First-principles data

According to vdW-DF-C09, Al3Sc5N8 (space group Pm) (-1.6% equibiaxial strain in (001)) has a theoretical smallest direct gap of 0.373 eV. At the GGA-PBEsol level, GaIn4BSb6 (space group Cm) shows a volume of 30.4 Å³/atom. At the GGA-PBEsol level, NiCo2Ru3 (space group P-3m1) shows a theoretical band gap of 0.00 eV. According to GW (G₀W₀@PBE), cubic BaTiO3 (space group Pm-3m) has a theoretical band gap of 3.06 eV. In experiments on BaTiO3 (Pm-3m), the band gap is 3.41 eV (thermal gap from high-temperature equilibrium conductivity (above 600 C), conductivity minimum vs PO2). At the PBE+D3(BJ) level, Ge3S5Se (space group P3m1) shows a volume of 19.9 Å³/atom. According to GGA-PBE, In5Bi3 (space group I4/mcm) (-0.75% uniaxial strain along [110]) has a mean transverse strain of 0.318 %. According to rigid-ion Morse (force field), β-quartz GeO2 (space group P6222) has a volume of 17.1 Å³/atom. Experimentally, GeO2 (P42/mnm) has a volume of 9.21 Å³/atom (diffraction). At the MACE-MPA-0+D3(BJ) (machine-learned potential) level, Ti2AgLaO6 (space group P4/mmm) (remark: without LO-TO splitting) shows a highest zone-center phonon of 755 cm-1. According to PET-OMAD-S (machine-learned potential), Cd8SSe4Te3 (space group P3m1) has a formation energy of -0.48 eV/atom. According to GGA-PBEsol, FeB-type PtY (under uniaxial strain of -2.4% in the [001] direction) has a density of states within about 0.2 eV of the Fermi level of 0.554 states/eV per atom, an energy relative to the unstrained cell of 4.266 meV/atom and a uniaxial stress, positive in tension of -2.517 GPa. According to GGA-PBEsol, Sr2TiZrS6 (space group P4/mmm) has a formation energy of -1.64 eV/atom. According to GGA-PBEsol, GaScO3 (space group Cm) (on the lattice of GaAlO3) has an electron effective mass of 0.43 m_e. At the GGA-PBEsol level, Ba2Na2H3F3 (space group P-4m2) shows a lattice constant a of 4.187 Å, a lattice constant c of 8.444 Å, a density of 4.269 g/cm³, a mean distance to the nearest neighbour of 2.244 Å, a shortest distance from F to its first shell of neighbours of 2.107 Å and a longest distance from F to its first shell of neighbours of 2.145 Å. At the SevenNet-0 (machine-learned potential) level, LuRu2Si2 (space group I4/mmm) (on the lattice of LaRu2Si2) shows a lowest optical phonon at the zone centre (negative if imaginary) of -40.77 cm⁻¹. According to DFT-LDA, HgInO (space group P4/mmm) has a volume of 17.8 Å³/atom. At the MACE-MPA-0 (machine-learned potential) level, AlSc2YN4 (space group P4/mmm) (remark: without LO-TO splitting) shows a highest zone-center phonon of 719 cm-1. At the PET-OMat-S (machine-learned potential) level, ScZnInO4 (space group R3m) (+1% biaxial strain in the (0001) plane) shows a volume of 13.2 Å³/atom. At the WC+SOC level, a 2D slab of NbSSe (-0.75% equibiaxial in-plane strain) shows a density of states within about 0.2 eV of the Fermi level of 0.900 states/eV per atom. At the GGA-PBE level, Sn2Ge3C3 (space group Pm) shows a formation energy of 0.71 eV/atom. According to r2SCAN meta-GGA, InAl3B2N6 (space group P3m1) (on the lattice of GaAl3B2N6) has a theoretical smallest direct gap of 1.469 eV. At the MACE-MPA-0 (machine-learned potential) level, rock-salt NbC (space group Fm-3m) (-3% biaxial strain in the (111) plane) shows an energy relative to the unstrained cell of 36.50 meV/atom and a mean in-plane stress, positive in tension of -17.47 GPa. At the PBE+U level, Zn2Au20EuBa5 (space group Pmm2) shows a formation energy of -0.53 eV/atom. According to GGA-PBE, SnSi5Ge6 (space group C2) (-1% equibiaxial strain in (010)) has a hole mass (harmonic mean over directions) of 0.106 m_e, an energy relative to the unstrained cell of 1.913 meV/atom and a mean in-plane stress, positive in tension of -1.333 GPa. According to PET-OMat-S (machine-learned potential), Re2WTaP4 (space group Amm2) has a lowest optical phonon at the zone centre (negative if imaginary) of 77.53 cm⁻¹. At the r2SCAN meta-GGA level, monoclinic BiBaO3 (space group C2/m) shows a volume of 16.6 Å³/atom. Experimentally, it has a volume of 16.42 Å³/atom (diffraction). According to GGA-PBE, Au4CoIn2Sn (space group Pmm2) (on the lattice of Au4AgIn2Sn) has a density of states within about 0.2 eV of the Fermi level of 0.948 states/eV per atom, a spin polarisation near the Fermi level of -65.76 % and a largest spin moment on one atom of 2.034 μB. According to revPBE, HfTiCN (space group P4/mmm) has a density of states within about 0.2 eV of the Fermi level of 0.293 states/eV per atom and a mean Fermi velocity of 6.702 10⁵ m/s. At the GGA-PBEsol level, Ni2PtCo9 (space group P4/mmm) (+3% equibiaxial strain in (001)) shows a volume of 11.0 Å³/atom. At the GGA-PBE level, Zn2CdMg3Se6 (space group P3m1) ([1-100]–[0001] shear strain: +2.25%) shows an electron effective mass of 0.13 m_e. At the GGA-PBEsol level, Zn3Mg4O7 (space group Cm) (under uniaxial strain of -1.5% in the [001] direction) (remark: doubtful) shows a hole mass (harmonic mean over directions) of 1.361 m_e. According to HSE06@PBE, a 2D slab of InS has an electron affinity of 4.10 eV. At the GGA-PBE level, Ag2Co3Ce (space group P6/mmm) (remark: doubtful) shows a magnetic moment of 0.50 μB/atom.